DFT results

* shcherbinaite (V2O5), (010) surface plane, film 17.3 angstroms in thickness: PBE+U ionization energy 6.34 eV
* Ni4CuAuIn6 (Immm): GGA-PBE mean distance from Cu to its 10 nearest neighbours 2.713 Å
* InGa2As2Sb (P3m1), In_As^× defect (next to 3 Ga and 1 In), 24-atom supercell: GGA-PBE density of states within about 0.4 eV of the Fermi level 0.223 states/eV per atom
* fluorite-type CoSi2(110) slab (Fm-3m), film 3.8 angstroms in thickness: GGA-PBEsol density of states within about 0.2 eV of the Fermi level 0.624 states/eV per atom
* HfZrTi2W8 (P3m1), Va_Ti^× defect (next to 1 Hf, 3 Ti and 12 W), 36-atom simulation cell, with respect to the elemental phases: GGA-PBE formation energy 5.57 eV
* ordered PtGe0.25Si0.75 (Pm), Sb_Si defect (site 2 of 3), substituted fraction x = 1/12: r2SCAN meta-GGA density of states within about 0.4 eV of the Fermi level 0.255 states/eV per atom
* Na2TaNbO6 (R3): SevenNet-0 (machine-learned potential) shear modulus (Hill average) 51.41 GPa, Young's modulus (Hill average) 133.6 GPa, elastic constant C11 199.2 GPa, elastic constant C12 70.35 GPa, elastic constant C13 69.20 GPa, elastic constant C33 184.5 GPa
* ordered Hg0.5Zn0.5Te (P-4m2), Zn_i^× defect, 32-atom simulation cell, with respect to the elemental phases: PET-OMAD-S (machine-learned potential) formation energy 1.13 eV
* Ge6Si (P1), Sb substituting for Ge (site 1 of 12), 1 in 24: r2SCAN meta-GGA (remark: doubtful: it includes the strain energy of another functional's geometry) substitution energy 0.99 eV
* orthorhombic MgSiN2, Ga_Si defect, substituted fraction x = 1/8: GGA-PBEsol (remark: doubtful: the moment doesn't fit the electron count, so bands are partly filled on this k-mesh) calculated widest gap near the Fermi level 3.794 eV, calculated gap between filled and empty levels 0.000 eV; vs measured: undoped MgSiN2 (wurtzite-type superstructure, orthorhombic, Pna21): band gap = 5.6 eV (powder, X-ray absorption and emission spectroscopy)
* orthorhombic Ni2Si, Au_Ni defect (site 2 of 2), Au doping level: 12.5%: r2SCAN meta-GGA density of states within about 0.4 eV of the Fermi level 0.404 states/eV per atom
* Co3RuSi8 (Pm-3m): GGA-PBEsol density 5.321 g/cm³, mean distance to the nearest neighbour 2.320 Å, lattice constant a 5.393 Å, mean distance from Co to its 8 nearest neighbours 2.312 Å, mean distance from Ru to its 8 nearest neighbours 2.409 Å
* Cs2ClBr (P4/mmm), neutral Br vacancy, 32-atom cell: r2SCAN meta-GGA net spin moment of the cell 1 μB, largest spin moment on one atom 0.012 μB
* Ta2Nb2CN3(010) slab (C2/m), film 7.5 angstroms in thickness: GGA-PBE density of states within about 0.2 eV of the Fermi level 0.621 states/eV per atom
* ScHf3(10-10) slab (P6_3/mmc), film 11.1 angstroms in thickness: rVV10 density of states within about 0.2 eV of the Fermi level 1.175 states/eV per atom
* BaGeO3 (P6_3/mmc): GGA-PBE hole mass (harmonic mean over directions) 2.286 m_e